DFT results

[DFT-PBE] RuWN (P4/nmm, tetragonal): heat of formation = 0.0 eV/atom
[DFT-PBEsol] TiCu (P3m1) (remark: doubtful): lattice parameter c = 8.546 angstrom
[PBE0] zinc-blende CdTe (F-43m), at 1 GPa: calculated direct band gap = 2.174 eV; vs measured: CdTe (sphalerite, F-43m) at ambient pressure: band gap 1.5 eV (at Γ)
[PET-OMAD-S (machine-learned potential)] BaAgAs (P63/mmc): incompressibility = 49 GPa
[DFT-r2SCAN] ScAuGa (P63mc): DOS within ~0.2 eV of E_F = 0.498 states/eV per atom
[DFT-r2SCAN] HfZr2N3 (I4/mmm, tetragonal): second-order elastic constant C33 = 541.3 GPa, second-order elastic constant C44 = 126.6 GPa, directionally averaged bare plasma frequency = 7.220 eV, intraband plasma energy for polarisation parallel to the basal plane = 8.129 eV, c-axis unscreened plasma energy = 4.924 eV, direction-averaged ρλ = 8.681 10⁻¹⁶ Ω m²
[PET-OMAD-S (machine-learned potential)] ZrPt2Si2 (I4/mmm, tetragonal): lowest optical phonon frequency at Γ (imaginary shown as negative) = 67.91 1/cm
[MS2] zinc telluride, at 1.5 GPa: calculated E_gap = 1.7 eV; vs measured: ZnTe (cubic, F-43m) at ambient pressure: band gap 2.25 eV (300 K)
[DFT-r2SCAN] B2 YCu: incompressibility = 75 GPa; vs measured: bulk modulus 70.1 GPa (single crystal, from measured single-crystal elastic constants)
[MACE-MPA-0 (machine-learned potential)] Nowotny–Juza lithium zinc nitride: heat of formation = -0.3 eV/atom; vs measured: formation enthalpy -137 kJ/mol (powder, high-temperature oxide melt drop solution calorimetry)
[PET-OMAD-S (machine-learned potential)] RbLaSe2 (R-3m, rhombohedral): average κ_L at 300 K = 1.911 W/m-K, lattice thermal conductivity perpendicular to the c axis at 300 K = 2.014 W/m-K, c-axis lattice thermal conductivity at 300 K = 1.706 W/m-K, direction-averaged lattice contribution to the thermal conductivity at 300 K with every element isotopically pure = 1.923 W/m-K
[optB88-vdW] delafossite CuRhO2, -0.8% biaxial strain in the (0001) plane: mean atomic volume = 12 Å³ per atom; vs measured: unstrained CuRhO2 (R-3m): volume 11.71 Å³/atom (diffraction)
[DFT-PBE] zinc-blende InP (F-43m), +1.5% biaxial strain in the (111) plane: calculated direct band gap = 0.276 eV; vs measured: unstrained InP (cubic (-43m), F-43m): band gap 1.35 eV
[DFT-r2SCAN] antiperovskite La3InN (Pm-3m): incompressibility = 69 GPa
[DFT-PBEsol] fluorite-type PtGa2 (Fm-3m) (remark: doubtful): electron-phonon coupling constant λ = 0.646
[DFT-r2SCAN] vacancy-ordered double perovskite cesium hexabromostannate: D_calc = 4.336 g/cm³, mean nearest-neighbour distance = 2.909 angstrom, length of lattice vector a = 10.98 angstrom, mean nearest-neighbour distance of Br = 2.630 angstrom; vs measured: a = 10.79 Å (J1_1 (K2PtCl6 type), diffraction)
[PET-OMAD-S (machine-learned potential)] SrLa3 (Pm-3m, cubic): arithmetic mean of the Voigt and Reuss shear moduli = 7.39 GPa, isotropic Young's modulus in the Voigt–Reuss–Hill (VRH) scheme = 19.85 GPa, maximum zone-centre phonon frequency ω_max of the modelled cell = 104.1 1/cm, ΔE_mix vs. Fm-3m Sr and Fm-3m La = 148.6 meV per atom, Poisson's ratio from the Hill-averaged bulk and shear moduli = 0.343, longitudinal sound speed in the polycrystalline material = 2.350 km s⁻¹
[DFT-PBEsol] hexagonal rhenium diboride, -1% uniaxial strain along [0001]: calculated E_gap = 0.0 eV
[DFT-PBEsol] Ti2IrAl (P4/mmm): D_calc = 8.630 g/cm³, mean nearest-neighbour distance = 2.694 angstrom, length of lattice vector a = 3.254 angstrom, lattice parameter c = 5.724 angstrom, average of the 8 shortest interatomic distances from the Ir site = 2.677 angstrom
[PET-OMAD-S (machine-learned potential)] silver gallium telluride (I-42d, tetragonal): mean atomic volume = 30 Å³ per atom; vs measured: volume 29.51 Å³/atom (diffraction)
[DFT-PBEsol] lead titanate (P4mm, tetragonal): incompressibility = 85 GPa; vs measured: bulk modulus 82.4 GPa (tetragonal perovskite, 298 K, Birch-Murnaghan fit with K0' fixed at 4, high-pressure X-ray diffraction)
[mBJ] antifluorite Mg2Ge (Fm-3m), at 4.5 GPa: calculated direct band gap = 2.137 eV; vs measured: Mg2Ge (fluorite, Fm-3m) at ambient pressure: smallest direct gap 1.6 eV (Γ15 to Γ1 transition, from optical spectra)
[DFT-PBEsol] Ti2RuMo (P4/mmm): Debye temperature Θ_D from the average sound velocity = 429.2 K
[DFT-PBEsol] half-Heusler LiInSi: mean atomic volume = 20 Å³ per atom
[DFT-PBEsol] GaBPSb (P3m1, trigonal), -4.5% uniaxial strain along [0001]: mean atomic volume = 18 Å³ per atom
[DFT-r2SCAN] PtCuAl2 (P3m1, trigonal): DOS within ~0.2 eV of E_F = 0.318 states/eV per atom, arithmetic mean of the Voigt and Reuss shear moduli = 47.31 GPa, isotropic Young's modulus in the Voigt–Reuss–Hill (VRH) scheme = 127.5 GPa, second-order elastic constant C11 = 189.4 GPa, second-order elastic constant C12 = 108.9 GPa, second-order elastic constant C13 = 99.09 GPa
[DFT-PBEsol] zinc-blende magnesium selenide: arithmetic mean of the Voigt and Reuss shear moduli = 15.12 GPa, isotropic Young's modulus in the Voigt–Reuss–Hill (VRH) scheme = 41.04 GPa, second-order elastic constant C11 = 59.22 GPa, second-order elastic constant C12 = 42.48 GPa, second-order elastic constant C44 = 22.44 GPa, maximum zone-centre phonon frequency ω_max of the modelled cell = 314.8 1/cm
[DFT-PBEsol] In2AlN3 (I-4m2, tetragonal), +3.6% uniaxial strain along [001], other dimensions held: E_strain = 10.67 meV per atom, uniaxial stress (+ tensile, − compressive) = 7.119 GPa
[DFT-PBEsol] half-Heusler titanium nickel tin: heat of formation = -0.6 eV/atom
[DFT-PBEsol] NbMoCSi (P3m1, trigonal), on the lattice of WMoCSi (remark: doubtful): phonon-limited in-plane resistivity ρ_ab at 300 K = 91.52 uOhm cm, phonon contribution to the c-axis resistivity at 300 K = 82.33 uOhm cm, electron-phonon coupling constant λ = 1.217, 300 K electron mean free path = 1.461 nm
[DFT-PBE] LaRuC (P4/nmm, tetragonal): DOS within ~0.2 eV of E_F = 0.913 states/eV per atom
[DFT-r2SCAN] hexagonal magnesium diboride: DOS within ~0.4 eV of E_F = 0.214 states/eV per atom